Computed values

SiAl7 in #123, cadmium dopant on a silicon site (Cd_{Si}), site fraction 1/8
functional: r2SCAN meta-GGA
DOS near EF (about ±0.4 eV): 0.377 states/eV per atom

TaWMo2P4 in #38, neutral phosphorus vacancy (V_{P}) (next to 3 Mo, 2 Ta and 1 W), 24-atom host supercell, chemical potentials taken from the elemental phases
functional: r2SCAN meta-GGA
remark: doubtful: it includes the strain energy of another functional's geometry
defect formation energy: 3.22 eV

ordered Nb0.5Ta0.5Si in #38, (010)-oriented surface, t_film = 4.9 Å
functional: PET-MAD-S 1.6 (machine-learned potential)
specific surface energy: 2.29 J m⁻²

InGaS2Te in #44, (010)-oriented surface, t_film = 15.0 Å
functional: r2SCAN meta-GGA
mean NN distance: 2.408 angstrom
film thickness t from the outermost nuclear positions: 15.65 angstrom
minimum distance between any two atoms: 2.238 angstrom

ordered In0.5Ga1.5O3 in #146
functional: DFT-LDA
calculated E_gap: 2.12 eV
experimental value: In0.5Ga1.5O3 (alloy, monoclinic beta-Ga2O3 type (dominant), C2/m): band gap 4.55 eV (film)

Ga6P3Sb2As in #5, (100)-oriented surface, t_film = 6.1 Å
functional: r2SCAN meta-GGA
valence band maximum below the vacuum level: 5.36 eV

hexagonal La2O3, (0001)-oriented surface, t_film = 6.0 Å
functional: GGA-PBEsol
electron affinity χ: 1.69 eV
experimental value: La2O3 (P-3m1): electron affinity 1.9 eV

K3As in #194
functional: GGA-PBEsol
length of lattice vector a: 5.724 angstrom
length of lattice vector c: 10.14 angstrom
experimental value: a = 5.78, c = 10.22 Å (D0_18)

beta-cristobalite SiO2 in #122
functional: DFT-LDA
volume: 13.7 Å^3/atom
experimental value: SiO2 (P3121): volume 12.56 Å³/atom (diffraction)

Ge5HfN8 in #82, aluminum dopant on a germanium site (Al_{Ge}) (site 2 of 2), site fraction 1/10
functional: GGA-PBEsol
total magnetization of the cell: 0.998 μB
highest spin magnetic moment among all atomic sites: 0.062 μB

ordered CsK0.5Rb0.5S3 in #8
functional: DFT-LDA
calculated minimum vertical band gap: 1.349 eV

HfTiN in Pmn21, (100) surface, 6.2 Å film
functional: GGA-PBE
work function: 3.20 eV